Computed values

At the PET-MAD-S 1.6+D3(BJ) (machine-learned potential) level, HfZr3O8 (#25) (-1.6% (100) biaxial strain) shows a lowest ω_opt(Γ) (< 0 if imaginary) of 64.49 1/cm.

Experiment gives SrF2 (Fm-3m) an electronic permittivity of 2.07 (on a single crystal). At the PBE level, cubic SrF2 shows a lowest ω_opt(Γ) (< 0 if imaginary) of 199.0 1/cm and a one-third of the trace of the high-frequency dielectric tensor of 2.217.

According to PBE, a sheet of Ge2SSe (+1% biaxial strain in its plane) has a lowest ω_opt(Γ) (< 0 if imaginary) of 48.07 1/cm.

According to PBEsol, K5Sr2Bi3 (#139) has a lowest ω_opt(Γ) (< 0 if imaginary) of 27.86 1/cm.

According to PET-OMAD-S+D3(BJ) (machine-learned potential), In2GaSb2As (#44) has a lowest ω_opt(Γ) (< 0 if imaginary) of 36.15 1/cm.

According to MACE-MPA-0 (machine-learned potential), TaW3 (#223) has a lowest ω_opt(Γ) (< 0 if imaginary) of 75.76 1/cm.

According to PET-MAD-S 1.6 (machine-learned potential), AlGaN2 (#156) (-3% (11-20) biaxial strain, out-of-plane dimension fixed) has a lowest ω_opt(Γ) (< 0 if imaginary) of 188.2 1/cm.

According to PBEsol, cubic perovskite KSnI3 (at a pressure of 8 GPa) (remark: doubtful: the k-mesh, or the interpolation on it, may be too coarse) has a lowest ω_opt(Γ) (< 0 if imaginary) of -44.49 1/cm.

At the MACE-MPA-0 (machine-learned potential) level, TiHfSi4 (#22) shows a lowest ω_opt(Γ) (< 0 if imaginary) of 137.5 1/cm.

At the PBE+rVV10L level, TiSi (#65) shows a lowest ω_opt(Γ) (< 0 if imaginary) of 130.6 1/cm.

At the PET-MAD-S 1.6 (machine-learned potential) level, CdZnO2 (#156) shows a lowest ω_opt(Γ) (< 0 if imaginary) of 66.53 1/cm.

At the r²SCAN level, PtS-type PtO (using the PdO cell parameters) shows a lowest ω_opt(Γ) (< 0 if imaginary) of 138.4 1/cm.